First-principles data

Within r²SCAN, tetragonal ScMo2Al (#99) is found to have a colour CIELAB (L*) of 81, a colour CIELAB (a*) of -4, a colour CIELAB (b*) of 4 and a colour CIELAB (C*) of 6.

Within r2SCAN+rVV10, orthorhombic BaAl2Te4 (#66) is found to have a distance to the next valence band of 0.00 eV.

Within HSE06, monoclinic In(SeH)Se (#7) is found to have a theoretical least direct gap of 1.50 eV and a theoretical band gap with spin-orbit coupling of 1.49 eV.

Within r²SCAN, orthorhombic Co4NiPt (#47) is found to have a magnetisation of 1.46 T and a spin polarisation at Fermi level of -71 %.

Ca3PN (Pnma) was studied in r²SCAN, where its field gradient Vzz (P) equals 1.27 ×10²¹ V/m², its field gradient's asymmetry (P) equals 0.97, its field gradient Vzz (N) equals -0.53 ×10²¹ V/m², its field gradient's asymmetry (N) equals 0.93, its quadrupole coupling size (N) equals 0.261 MHz and its highest NQR line (N) equals 0.257 MHz.

Within r2SCAN+rVV10, orthorhombic K2Na(CO3)(HCO3)·2H2O (#62) is found to have a nearest neighbours (H–O) of 0.98 Å, a nearest neighbours (C–O) of 1.26 Å, a nearest neighbours (Na–O) of 2.27 Å and a nearest neighbours (K–O) of 2.68 Å.

Within GW (G0W0 from r2SCAN), monoclinic Ag2CO3 (#11) is found to have a theoretical least direct gap of 2.97 eV, a quasiparticle weight at valence top of 0.76, a quasiparticle weight at conduction bottom of 0.80, a theoretical band gap with spin-orbit coupling of 2.24 eV and a theoretical least direct gap with spin-orbit coupling of 2.96 eV. As measured, it has a band gap of 2.36 eV (monoclinic, powder, UV-vis diffuse reflectance).

Within r²SCAN, triclinic Ba2La2Si4O13 (#2) is found to have an electrons per atom (filled shells, Ba 5p) of 5.9, a band centre from the valence band top (filled shells, Ba 5p) of -10.37 eV, an electrons per atom (filled shells, La 5d) of 1.1, a band centre from the valence band top (filled shells, La 5d) of -2.46 eV, an electrons per atom (filled shells, La 4f) of 0.2 and a band centre from the valence band top (filled shells, La 4f) of -1.48 eV.

monoclinic Li3LuBr6 (#15) was studied in r2SCAN+rVV10, where its volume equals 25.0 Å³ per atom.

Within r2SCAN+rVV10, orthorhombic Cs2NaScSb2 (#72) is found to have a quadrupole coupling size (Na) of 2.03 MHz, a highest NQR line (Na) of 1.16 MHz, a field gradient Vzz (Sc) of -2.08 ×10²¹ V/m², a field gradient's asymmetry (Sc) of 0.40, a quadrupole coupling size (Sc) of 11.1 MHz and a highest NQR line (Sc) of 2.34 MHz.

Within r²SCAN, orthorhombic La3BO3N2 (#62) is found to have an electron effective mass of 0.66 electron masses.

Within r²SCAN, orthorhombic Zr7Co2Au2 (#44) is found to have a mean Bader charge (Zr) of 1.15 e, a mean Bader charge (Co) of -2.15 e and a mean Bader charge (Au) of -1.88 e.

Within r²SCAN, orthorhombic Sr2CuTiS5 (#36) is found to have a field gradient Vzz (Cu) of -3.28 ×10²¹ V/m², a field gradient's asymmetry (Cu) of 0.88, a quadrupole coupling size (Cu) of 17.4 MHz, a highest NQR line (Cu) of 9.77 MHz, a field gradient Vzz (Ti) of -3.88 ×10²¹ V/m² and a field gradient's asymmetry (Ti) of 0.28.

monoclinic Sc3Ag2Ga4 (#12) was studied in r²SCAN, where its interband ε2 (0.5 eV) equals 31, its interband ε2 (0.75 eV) equals 26, its interband ε2 (1 eV) equals 43, its interband ε2 (1.25 eV) equals 35, its interband ε2 (1.5 eV) equals 26 and its interband ε2 (2 eV) equals 16.

NbOI2 (C2) was studied in r2SCAN+rVV10, where its elastic constant (C44) equals 19.5 GPa, its elastic constant (C55) equals 18.2 GPa, its elastic constant (C66) equals 11.1 GPa, its elastic constant (C15) equals -3.2 GPa, its elastic constant (C25) equals -0.7 GPa and its elastic constant (C35) equals -13.2 GPa.

Within r²SCAN, monoclinic Sc6O5 (#12) is found to have a permittivity at 633 nm (ε1) of -12 and a permittivity at 633 nm (ε2) of 7.8.

Within r²SCAN, La4ScAg5 (P4/mmm) is found to have a field gradient Vzz (Sc) of 1.91 ×10²¹ V/m², a field gradient's asymmetry (Sc) of 0.00, a quadrupole coupling size (Sc) of 10.2 MHz and a highest NQR line (Sc) of 2.18 MHz.

tetragonal Mg4CuIn3 (#123) was studied in r²SCAN, where its unscreened plasma energy of free electrons equals 8.34 eV, its least unscreened plasma energy over polarisations equals 7.48 eV, its lowest plasmon equals 11.88 eV, its plasmonic quality −ε1/ε2 at 633 nm equals 1.8, its sunlight absorbed by an opaque piece equals 15 % and its daylight through a 10 nm film equals 20 %.

Within r²SCAN, orthorhombic SmPdSi (#62) is found to have a reflectance (450 nm) of 39 %, a reflectance (550 nm) of 43 %, a reflectance (633 nm) of 45 % and a reflectance (650 nm) of 46 %.

YZrIn6 (P4/mmm) was studied in r²SCAN, where its reflectance (450 nm) equals 61 %, its reflectance (550 nm) equals 66 %, its reflectance (633 nm) equals 63 % and its reflectance (650 nm) equals 63 %.

monoclinic Bi4Ti3O12 (#9) was studied in r2SCAN shifted to the HSE06 gap+SOC, where its refractive index at 589 nm (at 40° from c) equals 2.50, its refractive index at 589 nm (at 40° from a) equals 2.51 and its refractive index at 589 nm (along b) equals 2.57. In the lab, Bi4Ti3O12 (phase not stated) shows a refractive index of 2.6725 (at 589 nm).

Within r²SCAN, Sr4AuGa3 (Pmm2) is found to have a mean Bader charge (Sr) of 1.29 e, a mean Bader charge (Au) of -1.64 e and a mean Bader charge (Ga) of -1.18 e.

Within r²SCAN, orthorhombic CaIrSi2 (#63) is found to have a states at Fermi level with spin-orbit coupling of 0.33 per eV per atom and a cohesive energy with spin-orbit coupling of 5.18 eV/atom.

Rb2CeS2Cl2 (I4/mmm) was studied in r2SCAN+SOC, where its valence spin splitting equals 0.00 meV, its valence spin splitting coefficient α equals 0.00 eV Å, its conduction spin splitting equals 0.00 meV and its conduction spin splitting coefficient α equals 0.00 eV Å.

cubic Nb2WMn (#225) was studied in r²SCAN, where its unscreened plasma energy of free electrons equals 5.04 eV, its lowest plasmon equals 22.10 eV, its plasmonic quality −ε1/ε2 at 633 nm equals 0.30, its sunlight absorbed by an opaque piece equals 34 %, its daylight through a 10 nm film equals 15 % and its mean interband ε2 from 800 to 2500 nm equals 60.

Within r2SCAN+rVV10, orthorhombic AuScTe2 (#38) is found to have a unscreened plasma energy of free electrons of 4.89 eV, a least unscreened plasma energy over polarisations of 0.39 eV, a lowest plasmon of 16.08 eV, a sunlight absorbed by an opaque piece of 49 %, a daylight through a 10 nm film of 30 % and a width of hyperbolic range of 0.86 eV.

triclinic C20H14ClNO2 (#2) was studied in r2SCAN+rVV10, where its electrons per atom (filled shells, C 2p) equals 2.7, its band centre from the valence band top (filled shells, C 2p) equals -5.10 eV, its electrons per atom (filled shells, H 1s) equals 0.7, its band centre from the valence band top (filled shells, H 1s) equals -6.16 eV, its electrons per atom (filled shells, O 2p) equals 4.6 and its band centre from the valence band top (filled shells, O 2p) equals -4.41 eV.

Within r2SCAN+U, K2MnVF6 (Fm-3m) is found to have an electron effective mass of 0.54 electron masses.

Within r²SCAN, monoclinic Pt2Ag5Au5 (#12) is found to have an absorption of a small sphere in water (400 to 700 nm) of 24 μm²/μm³ and an absorption of a small sphere in water (700 to 1350 nm) of 4.1 μm²/μm³.

Within r²SCAN, Y2IrAuAl4 (Amm2) is found to have a plasma frequency of 3.73 eV, a rms Fermi velocity of 5.45 ×10⁵ m/s, a resistivity times mean free path of 20.7 ×10⁻¹⁶ Ω m², a lowest plasma frequency of 2.48 eV, a highest plasma frequency of 4.91 eV and a resistivity times mean free path along best axis of 12.4 ×10⁻¹⁶ Ω m².

trigonal Sc4Sn2CN (#164) was studied in r²SCAN, where its mean Bader charge (Sc) equals 1.62 e, its mean Bader charge (Sn) equals -1.10 e, its mean Bader charge (C) equals -2.24 e and its mean Bader charge (N) equals -2.04 e.

Within r2SCAN+rVV10, tetragonal Rb2TaCl6 (#139) is found to have a sizes of spin moments (with spin-orbit coupling, Ta) of 0.51 μB.